Calculated properties

Experiment gives Pb2VO2(SeO3)2Cl (monoclinic) a band gap of 2.41 eV. According to PBE0, Pb2VO2(SeO3)2Cl (P21) (on the r2SCAN structure) has a theoretical band gap of 3.22 eV.

At the LDA level, BaI4O12Pd (P1) shows an energy of formation of -0.97 eV/atom.

As measured, Rh2Y (Fd-3m) has a formation enthalpy of -196 kJ/mol, or -0.678 eV per atom (by direct-synthesis calorimetry). At the r2SCAN0 level, Rh2Y (Fd-3m) shows an energy of formation of -0.90 eV/atom.

Experiment gives AlAs (F-43m) a = 5.663 Å (zincblende). At the LDA level, zinc-blende AlAs (F-43m) shows a lattice constant a of 5.629 Å.

Measurements on AlMn2V (Fm-3m) find an ordered moment of 1.5 μB (for Mn, give or take 0.3, by neutron diffraction) and an ordered moment of 0.9 μB (for V, by neutron diffraction). At the HSE06 level, Heusler AlMn2V shows a spin moment of Mn of 3.92 μB and a spin moment of V of 2.50 μB.

At the B3LYP level, scheelite-type F4GdLi shows a volume of 12.8 Å³/atom.

At the PBE+D3 level, inverse spinel In2MgS4 (Imma) shows an energy of formation of -0.89 eV/atom.

In the lab, Pd2SnZr (Fm-3m) shows a = 6.561 Å (cubic MnCu2Al-type full Heusler, 300 K, powder XRD). According to rVV10, Pd2SnZr (Fm-3m) has a lattice constant a of 6.685 Å.

According to r2SCAN+D4, Co2B (I4/mcm) has an energy of formation of -0.21 eV/atom.

In experiments on AlCuTe2 (I-42d), a = 5.976, c = 11.8 Å (chalcopyrite, 298 K). At the vdW-DF3-opt2 level, chalcopyrite AlCuTe2 shows a lattice constant a of 6.053 Å and a lattice constant c of 12.017 Å.

Experimentally, Dy (P63/mmc) has a C33 of 78.6 GPa (hexagonal, single crystal, 298 K), a C44 of 24 GPa (α, hcp, 300 K) and a C66 of 26.4 GPa (hexagonal, single crystal, 4.2 K). According to optB86b-vdW, α-Dy has an elastic constant C33 of 89.0 GPa, an elastic constant C44 of 24.4 GPa and an elastic constant C66 of 25.7 GPa.

When HfInPd2 (Fm-3m) is measured, a = 6.53 Å (L2_1 Heusler, polycrystal, powder XRD). According to LDA, Heusler HfInPd2 has a lattice constant a of 6.444 Å.

According to r2SCANh, K2O9Si4 (P6_3/m) has a theoretical least direct gap of 6.84 eV.

According to B3LYP, α-Bi2O5Se has an electronic permittivity of 4.16.

When Cr2Nb (Fd-3m) is measured, the bulk modulus is 229.4 GPa (experiment quoted from Chu et al. 1995). At the vdW-DF2 level, cubic Laves phase Cr2Nb shows a bulk modulus of 205 GPa.

At the r²SCAN level, Ba2CuO6Te (C2/m) (remark: without LO-TO splitting) shows a top optical phonon of 696 cm-1.

Experimentally, C6Cr23 (Fm-3m) has a band gap of 0 eV (metallic, no gap). According to RPBE, C6Cr23 (Fm-3m) has a theoretical band gap of 0.00 eV.

Measurements on As2Os (Pnnm) find an optical gap of 0.9 eV (300 K, direct). At the G0W0@r2SCAN level, omeiite (As2Os) (Pnnm) (at the r2SCAN geometry) shows a theoretical band gap of 1.00 eV.

At the rVV10 level, CaPtO3 (Cmcm) shows a bulk modulus of 152 GPa.

As measured, AlLiO6Si2 (C2/c) has a = 9.474, b = 8.39, c = 5.219 Å (powder, 295 K, X-ray diffraction, on the paper's own axes). According to GGA-PBE, spodumene (AlLiO6Si2) has a lattice constant a of 9.633 Å, a lattice constant b of 8.473 Å, a lattice constant c of 5.274 Å and a cell angle β of 110.70 degrees.

At the rev-vdW-DF2 level, B6Sr (Pm-3m) shows a volume of 10.4 Å³/atom.

According to PBE0, Cr2O8Sr3 (R-3m) has a theoretical band gap of 3.10 eV.

When H2Pr (Fm-3m) is measured, the formation enthalpy is -200 kJ/mol, or -0.691 eV/atom (single crystal, 298 K). At the GGA-PBEsol level, cubic H2Pr shows an energy of formation of -0.67 eV/atom.

Experiment gives B12Zr (Fm-3m) a volume of 7.82 Å³/atom (293 K, diffraction). According to HSE06, B12Zr (Fm-3m) has a volume of 7.7 Å³/atom.